Computed values

Task: estimate the DFT-PBEsol result for VPdPt [Pmmn, No. 59] (SL with (m, n) = (2, 2)).
Answer: bulk modulus 249 GPa

Task: estimate the AFQMC result for CdSiO3 [Pm-3m].
Answer: bulk modulus 259 GPa

Q: What does MACE-MPA-0+D3(BJ) (machine-learned potential) give for Cu2O3 [Fdd2, No. 43]?
A: The bulk modulus is 109 GPa.

Task: estimate the PET-OMat-S (machine-learned potential) result for TiCrMn [I4mm, No. 107].
Answer: bulk modulus 181 GPa

Task: estimate the PET-OMat-S (machine-learned potential) result for LaYNi2Au [Pmma, No. 51] (SL with (m, n) = (2, 2)).
Answer: bulk modulus 79 GPa

Q: What does SevenNet-l3i5 (machine-learned potential) give for Al2Ga2Se3STe2 [Pm, No. 6] (SL with (m, n) = (2, 2))?
A: The bulk modulus is 23 GPa.

Q: What does PET-OMat-S (machine-learned potential) give for Ti2Ni2SiGe [Pmc21] (4 + 4 superlattice)?
A: The bulk modulus is 160 GPa.

Task: estimate the PET-OMat-S (machine-learned potential) result for ZrSnS4 [I-4].
Answer: bulk modulus 9 GPa

Task: estimate the MACE-MPA-0 (machine-learned potential) result for In3Ga3P4As2 [C222] (1 + 1 superlattice).
Answer: bulk modulus 67 GPa

Task: estimate the DFT-HSE06 result for YGaSiGe [P4/mmm, No. 123] (SL with (m, n) = (1, 1)).
Answer: bulk modulus 81 GPa

Q: What does DFT-PBEsol give for KNaCu2Te2 [P-3m1, No. 164]?
A: The bulk modulus is 35 GPa.

Experimentally, TiAl (γ, P4/mmm) has a bulk modulus of 110 GPa (298 K).
Q: What does BLYP give for γ-TiAl [P4/mmm]?
A: The bulk modulus is 103 GPa.

Q: What does MACE-MPA-0 (machine-learned potential) give for VRuCoPt [Pmmm, No. 47]?
A: The bulk modulus is 251 GPa.

Q: What does DFT-PBEsol give for AlGaTe2 [P4/nmm, No. 129] (SL with (m, n) = (2, 2))?
A: The bulk modulus is 57 GPa.

Q: What does HSE06+D3(BJ) give for NbSeSH [R3m, No. 160] (SL with (m, n) = (2, 2))?
A: The bulk modulus is 72 GPa.

Task: estimate the PET-OMat-S (machine-learned potential) result for CoAlSi [P4/nmm].
Answer: bulk modulus 144 GPa

Task: estimate the PET-OMat-S (machine-learned potential) result for La2PdPtGa2N2 [P2_1/m, No. 11] (SL with (m, n) = (2, 2)).
Answer: bulk modulus 113 GPa

Task: estimate the SevenNet-l3i5 (machine-learned potential) result for NbVC2 [Pmmn, No. 59] (SL with (m, n) = (2, 2)).
Answer: bulk modulus 301 GPa

Task: estimate the MACE-MPA-0 (machine-learned potential) result for Hf8VMo [P21/m] (2 + 2 superlattice).
Answer: bulk modulus 113 GPa

Task: estimate the r²SCAN+rVV10 result for FeIr2Co [P4/mmm, No. 123] (remark: doubtful).
Answer: bulk modulus 175 GPa

Task: estimate the MACE-MPA-0 (machine-learned potential) result for HfZrAl3 [C2, No. 5] (SL with (m, n) = (4, 4)).
Answer: bulk modulus 120 GPa

Experimentally, CdSe (P63mc) has a bulk modulus of 53 GPa (wurtzite).
Q: What does Stillinger-Weber (force field) give for hexagonal CdSe?
A: The bulk modulus is 54 GPa.

Task: estimate the MACE-MPA-0 (machine-learned potential) result for Hf3Zr3MnInBi [P3, No. 143] (SL with (m, n) = (2, 2)).
Answer: bulk modulus 100 GPa

Task: estimate the PET-OMat-S (machine-learned potential) result for YCoFeSiGe [P-4m2, No. 115] (SL with (m, n) = (1, 1)).
Answer: bulk modulus 135 GPa

Task: estimate the DFT-PBEsol result for CdSc2O [R-3m, No. 166].
Answer: bulk modulus 103 GPa

Q: What does DFT-PBEsol give for Ni2Zn2Ge [P-3m1]?
A: The bulk modulus is 141 GPa.

Task: estimate the DFT-r2SCAN result for MoPt2 [I4/mmm].
Answer: bulk modulus 271 GPa

Task: estimate the PET-OMat-S (machine-learned potential) result for FeNiPd3Au [Pmma, No. 51] (SL with (m, n) = (2, 2)).
Answer: bulk modulus 145 GPa

Q: What does PET-OMat-S (machine-learned potential) give for CoNiPdInSb [Pmc2_1, No. 26] (SL with (m, n) = (2, 2))?
A: The bulk modulus is 124 GPa.

Q: What does PET-OMAD-S+D3(BJ) (machine-learned potential) give for CsBaSb [P6_3/mmc, No. 194]?
A: The bulk modulus is 24 GPa.

Q: What does MACE-MPA-0 (machine-learned potential) give for cubic antiperovskite Sr3SiO?
A: The bulk modulus is 45 GPa.

Experiment gives TiSi2 (Fddd) a bulk modulus of 148.9 GPa (single crystal, Hill average of Nakamura's measured elastic constants).
Task: estimate the DFT-PBEsol result for C54 TiSi2.
Answer: bulk modulus 153 GPa